{"formula": "Cs2LiY4CuTa8O28", "sg": "P2", "xc": "HSE06", "calculated E_g [eV]": 3.23}
{"formula": "monoclinic CdCu2Ge3S8", "sg": "C2", "xc": "r2SCAN", "calculated E_g [eV]": 0.77}
{"formula": "orthorhombic potassium metatitanate", "sg": "Cmcm", "xc": "HSE06", "calculated E_g [eV]": 5.19}
{"formula": "rhombohedral BiLa7O12", "sg": "R-3", "xc": "HSE06", "calculated E_g [eV]": 4.11}
{"formula": "orthorhombic InSi2N3", "sg": "Cmc21", "xc": "r2SCAN", "calculated E_g [eV]": 1.63}
{"formula": "rhombohedral Ir2Ba3O9", "sg": "R-3c", "xc": "r2SCAN", "calculated E_g [eV]": 1.14}
{"formula": "cubic TaIrBa2O6", "sg": "Fm-3m", "xc": "HSE06", "calculated E_g [eV]": 3.30}
{"formula": "MnGa15As15Se", "sg": "Cm", "xc": "HSE06", "calculated E_g [eV]": 1.14}
{"formula": "monoclinic Cr5Ga4Se12", "sg": "P2/m", "xc": "r2SCAN+rVV10", "calculated E_g [eV]": 0.00}
{"formula": "tetragonal Ca2SrF6", "sg": "I4/mmm", "xc": "r2SCAN", "calculated E_g [eV]": 7.72}
{"formula": "rhombohedral In11Sc3Rb12O26", "sg": "R3", "xc": "DD-r2SCANH with spin-orbit coupling", "calculated E_g [eV]": 3.81}
{"formula": "tetragonal InScMgS4", "sg": "P-4m2", "xc": "HSE06", "calculated E_g [eV]": 2.97}
{"formula": "orthorhombic lead metaborate", "sg": "Ama2", "xc": "r2SCAN", "calculated E_g [eV]": 4.74}
{"formula": "NaBeSi3P5", "sg": "C2/c", "xc": "HSE06", "calculated E_g [eV]": 1.42}
{"formula": "LiCuP6O16", "sg": "P1", "xc": "HSE06", "calculated E_g [eV]": 3.15}
{"formula": "orthorhombic tin monoxide", "sg": "Pca21", "xc": "HSE06 with spin-orbit coupling", "calculated E_g [eV]": 2.21, "observed": "SnO (P4/nmm): band gap = 0.7 eV"}
{"formula": "In2Ga2V2O11", "sg": "P321", "xc": "HSE06", "calculated E_g [eV]": 4.55}
{"formula": "hexagonal Mo3Al2N6", "sg": "P6322", "xc": "HSE06", "calculated E_g [eV]": 1.06}
{"formula": "Sn2SF2", "sg": "I4/mmm", "xc": "r2SCAN+rVV10", "calculated E_g [eV]": 0.25}
{"formula": "triclinic Al5Mg3BiLa12Se27", "sg": "P1", "xc": "HSE06", "calculated E_g [eV]": 1.68}
{"formula": "rhombohedral PdCa2Se", "sg": "R-3m", "xc": "r2SCANh", "calculated E_g [eV]": 0.80}
{"formula": "monoclinic AsSe2", "sg": "C2/m", "xc": "G0W0 with spin-orbit coupling", "calculated E_g [eV]": 1.06}
{"formula": "orthorhombic LiMgGeO5B", "sg": "Pbam", "xc": "HSE06", "calculated E_g [eV]": 5.70}
{"formula": "monoclinic VTeO4F", "sg": "P21", "xc": "r2SCAN+rVV10", "calculated E_g [eV]": 2.59}
{"formula": "orthorhombic Ti5Gd7O20", "sg": "Pmc21", "xc": "r2SCAN", "calculated E_g [eV]": 0.76}
{"formula": "monoclinic W2MnRb6O12", "sg": "C2/m", "xc": "r2SCAN+U", "calculated E_g [eV]": 0.64}
{"formula": "Pb2ZrO6", "sg": "P42/mnm", "xc": "r2SCAN", "calculated E_g [eV]": 1.26}
{"formula": "tetragonal NiHf2Ge2PS", "sg": "P4/nmm", "xc": "r2SCAN", "calculated E_g [eV]": 0.00}
{"formula": "trigonal Ga10Zn6Ge9N26", "sg": "P3", "xc": "HSE06", "calculated E_g [eV]": 3.14}
{"formula": "triclinic Cd7Mg16Bi2Te23", "sg": "P1", "xc": "HSEsol", "calculated E_g [eV]": 1.41}
{"formula": "monoclinic ordered Cu2Cd0.5Zn0.5GeO4", "sg": "P2/c", "xc": "r2SCAN", "calculated E_g [eV]": 0.74}
{"formula": "cubic NbZr3O", "sg": "Pm-3m", "xc": "r2SCAN", "calculated E_g [eV]": 0.00}